Sb2Te3 (space group #12) by a Pourbaix diagram (r²SCAN+rVV10, with tabulated energies of ions and oxides) → largest driving force to decompose in water at pH 13 from −0.7 to 0.7 V 1.67 eV per atom
PtIrSbTe2 (space group #33) by a Pourbaix diagram (r²SCAN+rVV10, with tabulated energies of ions and oxides) → largest driving force to decompose in water at pH 13 from −0.7 to 0.7 V 0.69 eV per atom